Within PET-MAD-S 1.6 (machine-learned potential), the zirconium molybdenum nitride Zr₃Mo₂N₅ (R-3m) is found to have an atomic volume of 11 Å3/atom. ordered Sn₀.₅Si₀.₅O₂ (P2₁/c) (+1% uniaxial strain along [100]) was studied in PBEsol, where its atomic volume equals 10 Å3/atom. rutile hafnium oxide was studied in PBEsol, where its atomic volume equals 12 Å3/atom. Measurements on HfO2 (P21/c) find a volume of 11.53 Å³/atom (diffraction). the indium aluminum oxide InAlO₃ (Cm) was studied in MACE-MPA-0 (machine-learned potential), where its atomic volume equals 12 Å3/atom.